Formula	Space group	Functional	Result	observed
rubidium sodium oxide (RbNaO)	#129	HSE06	calculated least direct gap 3.94 eV	-
O4SbY	#2	HSE06	calculated least direct gap 4.43 eV	-
indium niobium oxide (InNb3O9)	#9	HSE06	calculated least direct gap 3.80 eV	-
AgIn2SbTe2	#8	HSE06	calculated least direct gap 0.64 eV; calculated band gap with spin-orbit coupling 0.45 eV	-
delafossite AgO2Sc	#166	HSE06	calculated least direct gap 4.16 eV; calculated band gap with spin-orbit coupling 3.50 eV	optical gap 3.8 eV (powder, diffuse reflectance)
S8O (octasulfur monoxide)	#29	HSE06	calculated least direct gap 3.33 eV	-
Ge2O6Zr	#162	HSE06	calculated least direct gap 5.49 eV	-
zirconium titanium oxide (ZrTi2O6)	#136	r2SCAN	calculated least direct gap 2.61 eV	-
cobalt scandium chloride (CoSc7Cl12)	#148	HSE06	calculated least direct gap 0.60 eV	-
InSbTe3	#160	HSE06	calculated least direct gap 0.87 eV; calculated band gap with spin-orbit coupling 0.14 eV	-
orthorhombic O5TiY2	-	HSE06	calculated least direct gap 5.33 eV; calculated band gap with spin-orbit coupling 5.20 eV	-
calcium cadmium oxide (CaCdO2)	#62	HSE06	calculated least direct gap 2.87 eV; calculated band gap with spin-orbit coupling 2.87 eV	Cd0.5Ca0.5O (alloy, Fm-3m): optical gap 2.83 eV
Ge2HfO6	#15	HSE06	calculated least direct gap 5.93 eV	-
arsenopyrite-type iridium pernitride	-	r2SCANh	calculated least direct gap 1.65 eV; density 13.46 g/cm³; energy above competing phases 316 meV/atom	-
tetragonal cadmium diphosphide	-	HSE06	calculated least direct gap 2.31 eV; calculated band gap with spin-orbit coupling 2.13 eV; density 4.12 g/cm³; energy above competing phases -58 meV/atom	band gap 2.02 eV (single crystal, 293 K), band gap 2.06 eV (single crystal, 300 K); CdP2 (α, Pna21): density 4.19 g/cm³ (single crystal, directly measured density)
AgInTe2	I-42d	HSEsol	calculated least direct gap 0.96 eV; density 6.04 g/cm³; energy above competing phases -51 meV/atom	smallest direct gap 1.12 eV (300 K, absorption), density 6.12 g/cm³ (chalcopyrite, X-ray)